With rVV10, we obtain for an antimony substitutional on selenium (Sb<sub>Se</sub>) in Hf<sub>2</sub>TaS<sub>4</sub>Se<sub>2</sub> (P-1, #2) (on 1 of 8 sublattice sites) (remark: doubtful: the cell isn't fully relaxed) a density of states N(E) averaged over approximately E<sub>F</sub> ± 0.4 eV of 0.324 states/eV per atom.
Calculations on PdGa (P2<sub>1</sub>3, #198) with PET-OMat-S (machine-learned potential) yield an enthalpy of formation of -0.66 eV per atom. In the lab, it shows a formation enthalpy of -143 kJ/mol (give or take 0.024, by high-temperature direct synthesis calorimetry).
Calculations on a neutral tantalum vacancy defect (Vac<sub>Ta</sub>) (site 3 of 3) in Ta<sub>3</sub>MoAs<sub>3</sub>P (Cm, #8) (24-atom supercell, referenced to the pure elements) with DFT (r2SCAN) yield a formation energy E<sub>f</sub> of 2.41 eV.
Calculations on LiLuTe<sub>2</sub> (R-3m, #166) with MS-PBEl (remark: doubtful: it includes the strain energy of another functional's geometry) yield an enthalpy of formation of -1.28 eV per atom.
Calculations on Sc substituting for Al (site 2 of 3) in FeAl6 (Cmcm) (1 in 24) with r2SCAN+SOC yield a ΔE<sub>sub</sub> of -0.50 eV.
Calculations on a (0001)-oriented surface of Au<sub>3</sub>Ag (P6<sub>3</sub>/mmc, #194) (7.2-Å-thick slab) with DFT (r2SCAN) yield a density of states N(E) averaged over approximately E<sub>F</sub> ± 0.2 eV of 0.398 states/eV per atom.
Calculations on Sc5PtAu4 (P4/mmm) with vdW-DF-cx (remark: doubtful: it includes the strain energy of another functional's geometry) yield an enthalpy of formation of -0.93 eV per atom.
With HISS, we obtain for the (110) surface of BeGeSb2 (I-42d) (10.3 Å film) a computed bandgap energy of 0.63 eV.